Simulation summary

Calculations on FeHgCsF₆ (No. 216) with r2SCAN+U yield a density of 5.34 g/cm³ and an energy above competing phases of 64 meV/atom.
Calculations on yttrium calcium oxyborate (Ca₄YO(BO₃)₃) (No. 8) with HSE06 yield a calculated least direct gap of 6.25 eV.
Calculations on LaGeRuO₆ (No. 162) with r2SCAN yield a magnetic moment of 0.00 μB/atom.
With HSE06, we obtain for HfNaCsF₆ (No. 38) a magnetic moment of 0.00 μB/atom.
Calculations on PtRb₂C₂ (No. 164) with r2SCAN yield a density of 4.93 g/cm³, an energy above competing phases of -66 meV/atom and a cohesive energy of 4.64 eV/atom.
Calculations on La2Mg3Sb4 (P-3m1) with r2SCAN+rVV10 yield a formation energy of -0.92 eV/atom.
Calculations on YLiRb₄O₄ (No. 23) with HSE06 yield a calculated least direct gap of 4.31 eV.
With r2SCAN, we obtain for CoHf₅Si₄ (No. 128) a density of 10.41 g/cm³, an energy above competing phases of 137 meV/atom, a cohesive energy of 6.23 eV/atom and a states at Fermi level of 0.45 per eV per atom.
With r2SCAN, we obtain for Zr₃Ge (No. 63) a volume of 21.3 Å³/atom.
Calculations on AlKSe₂ (No. 140) with r2SCAN+rVV10 yield a density of 3.65 g/cm³, an energy above competing phases of 19 meV/atom and a cohesive energy of 3.84 eV/atom.
Calculations on Na3FeF6 (R-3) with r2SCAN+U yield a formation energy of -2.89 eV/atom.
With PBE, we obtain for BeCaAsH (No. 156) a formation energy of -0.72 eV/atom.
With HSE06, we obtain for Ba3CeSe7 (Imm2) a calculated least direct gap of 1.85 eV.
With HSE06, we obtain for LuOCl (R-3m) a volume of 20.2 Å³/atom.
Calculations on BePt₂ (No. 63) with r2SCAN yield a formation energy of -0.51 eV/atom.
With r2SCAN, we obtain for iron digermanide (FeGe₂) (No. 140) a bulk modulus of 118 GPa.
With r2SCAN+rVV10, we obtain for thallium bismuth telluride (TlBiTe₂) (No. 164) a shear modulus of 17 GPa and a Young's modulus of 43 GPa.
With r2SCAN, we obtain for MnZrGe (No. 62) a largest atomic moment of 3.46 μB, a magnetisation of 0.00 T, a size of the spin polarisation at Fermi level of 0.0 % and a lead of parallel spins over the best other order of -47 meV per magnetic atom.
With PBE, we obtain for Ag2Ba9S8 (R-3m) a formation energy of -1.82 eV/atom.
Calculations on NaAlS2 (I-42d) with r2SCAN yield a calculated band gap of 4.36 eV.
Calculations on LiAgV2Cl6 (R3) with r2SCAN+U yield a lead of parallel spins with both orders on one structure of -7.0 meV per magnetic atom, a change of the lead of parallel spins for each 1% more volume of 0.88 meV per magnetic atom, an excess volume of parallel spins over the opposed order of 0.35 %, a size of the moments with parallel spins over that in the opposed order of 1.01, a size of the change in the lead of parallel spins for 1% more volume of 0.88 meV per magnetic atom and a size of the change of volume that would bring the two orders level of 5.9 %.
With PBE, we obtain for BaMgGe (P4/nmm) a volume of 29.2 Å³/atom. Experimentally, BaMgGe (P4/nmm) has a volume of 28.42 Å³/atom (diffraction).
Calculations on sodium yttrium bromide (Na₃YBr₆) (No. 14) with r2SCAN yield a density of 3.57 g/cm³, an energy above competing phases of 11 meV/atom and a cohesive energy of 3.47 eV/atom.
Calculations on Fe₄Ti₃Ge (No. 141) with PBE yield a density of 7.28 g/cm³, an energy above competing phases of 11 meV/atom, a cohesive energy of 5.34 eV/atom and a states at Fermi level of 0.04 per eV per atom.
Calculations on WU₂C₃ (No. 194) with r2SCAN (remark: the magnetic order is undecided) yield a largest atomic moment of 0.99 μB, a magnetisation of 0.00 T, a size of the spin polarisation at Fermi level of 0.0 % and a lead of parallel spins over the best other order of -2 meV per magnetic atom.
With r2SCAN, we obtain for FeZr₂Sb₂ (No. 26) a calculated band gap of 0.00 eV.
With DD-RSH-CAM with spin-orbit coupling, we obtain for tin(II) bromide (SnBr₂) (No. 62) a calculated excess of the least direct gap over the band gap by DD-RSH-CAM of 0.00 eV.
With r2SCAN+rVV10, we obtain for Bi₂YNaK₂ (No. 115) a formation energy of -0.71 eV/atom.
With r2SCAN+rVV10, we obtain for CaLi₄S₃ (No. 215) a magnetic moment of 0.00 μB/atom.
Calculations on CsCoO2 (C2) with r2SCAN+U yield a formation energy of -1.29 eV/atom.
With r2SCAN+U+rVV10, we obtain for Fe₃Rb₅Cl₁₂ (No. 42) a density of 2.92 g/cm³.
With r2SCAN, we obtain for Ni₂NaAs₂ (No. 139) a formation energy of -0.40 eV/atom.